{"compound": "monoclinic copper germanium sulphide", "method": "hybrid DFT (HSE06)", "calculated band gap [eV]": 1.43, "observed": "band gap 1.59 eV (exciton photoluminescence)"}
{"compound": "Ag2Au6InSb", "space_group": "C2", "method": "hybrid DFT (HSE06)", "calculated band gap [eV]": 0.00}